Calculated properties

ZrTa2 (space group I4/mmm, #139); DFT (r2SCAN); DOS within ~0.2 eV of EF 1.192 states/eV per atom
YGa2N3 (space group C2/c), on the lattice of YSc2N3; DFT (r2SCAN); electron band mass 0.13 m0
Hf2ZrNbO8 (space group Pmm2, #25); SCAN (remark: doubtful); DOS within ~0.4 eV of EF 0.252 states/eV per atom
ordered In0.75Ga0.25Se0.625S0.375 (space group Pm, #6), -2.4% biaxial strain in the (001) plane; PBE+D3(BJ); cell parameter a 6.604 angstrom; unit cell dimension b 3.802 angstrom; c-axis length 16.68 angstrom; crystal density 5.231 g/cm3; average nearest-neighbor distance 2.499 angstrom; shortest In–X distance (X in the first shell) 2.497 angstrom
Mn3Cu3Sn2 (space group P4mm); PET-OMat-S (machine-learned potential); GH 46.30 GPa; Young's modulus E in the Hill approximation 120.3 GPa; c11 140.4 GPa; c12 76.77 GPa; c13 79.78 GPa; c33 148.4 GPa
cubic strontium stannate (space group Pm-3m, #221), on the lattice of CaSnO3; DFT (r2SCAN); average nearest-neighbor distance 2.175 angstrom; mean distance between the strontium site and the 12 closest atoms 2.840 angstrom
LaRu2P2 (space group I4/mmm, #139); DFT (PBE); calculated electronic band gap 0.00 eV [measured: band gap 0 eV (a metal, no gap)]
AgLiSO4 (space group P6_3, #173); DFT (PBE); calculated minimum direct band gap 2.795 eV
NiFe (space group P-6m2, #187), -0.8% uniaxial strain along [1-100]; DFT (PBEsol); cell parameter a 2.460 angstrom; c-axis length 4.064 angstrom; crystal density 8.877 g/cm3; average nearest-neighbor distance 2.460 angstrom; shortest Fe–X distance (X in the first shell) 2.460 angstrom; maximum first-shell bond length around iron 2.483 angstrom [measured: unstrained NiFe (tetrataenite, P4/mmm): density 8.28 g/cm³]
PdPtCo2O4 (space group C2/m, #12), +2% uniaxial strain along [001]; DFT (PBE); maximum first-shell bond length around platinum 2.002 angstrom; mean transverse normal strain -0.464 %
Ga4AsP3 (space group P-43m), +2.4% uniaxial strain along [110], other dimensions held; GLLB-SC; calculated minimum direct band gap 1.732 eV
tin selenide, two-dimensional crystal, +1% biaxial strain in its plane; SevenNet-0 (machine-learned potential); E_strain 1.230 meV per atom; mean normal membrane stress (tension positive) 0.403 N/m
Ta2WS6 (space group Cm, #8), +2.25% biaxial strain in the (001) plane; PBE+D3(BJ); DOS within ~0.2 eV of EF 0.550 states/eV per atom; E_strain 14.53 meV per atom; average in-plane normal stress (+ tensile, − compressive) 5.707 GPa
MgZn5O6 (space group Cm); DFT (PBEsol); cell parameter a 11.82 angstrom; unit cell dimension b 3.249 angstrom; c-axis length 7.653 angstrom; crystal density 5.219 g/cm3; average nearest-neighbor distance 1.970 angstrom; angle between the a and c axes of the conventional cell 104.6 deg
TlAlSiO4 (space group P6_3, #173); HSE06@PBE; calculated electronic band gap 5.70 eV
PtCoNi6 (space group P4/mmm, #123); SevenNet-l3i5 (machine-learned potential); volume per atom 11.5 Å³ per atom
In5GaSe6, two-dimensional crystal; DFT (PBEsol); cell parameter a 3.943 angstrom; unit cell dimension b 20.50 angstrom; average nearest-neighbor distance 2.590 angstrom; thickness d from the bottommost to the topmost atom 5.420 angstrom; shortest Ga–X distance (X in the first shell) 2.470 angstrom; maximum first-shell bond length around gallium 2.614 angstrom
ordered In0.5Ga0.5P0.5As0.5 (space group Pmm2, #25); DFT (LDA); minimum optical phonon frequency ω_min at the Γ point (imaginary modes negative) 64.59 cm-1
ordered Sr0.5Ca0.5ZrO3 (space group I-42m, #121); DFT (LDA); heat of formation -3.78 eV/atom
AlGa2P2As (space group Imm2, #44); DFT (PBE); volume per atom 21.7 Å³ per atom
NiCu (space group P-6m2, #187); WC (remark: doubtful); magnetic moment 0.08 μB per atom
ordered Cd0.5Zn0.5Te (space group R3m, #160), +2% uniaxial strain along [11-20]; hybrid DFT (HSE06); calculated electronic band gap 1.39 eV
CaV2As2 (space group P-3m1), +0.75% biaxial strain in the (0001) plane; DFT (PBE); DOS within ~0.2 eV of EF 0.492 states/eV per atom; E_strain 1.216 meV per atom; average in-plane normal stress (+ tensile, − compressive) 1.357 GPa
hcp Pd (space group P63/mmc); DFT (PBE); crystal density 11.46 g/cm3; average nearest-neighbor distance 2.769 angstrom; cell parameter a 2.769 angstrom; c-axis length 4.644 angstrom; mean distance between the palladium site and the 12 closest atoms 2.794 angstrom [measured: Pd (Fm-3m): density 12.02 g/cm³ (wrought metal)]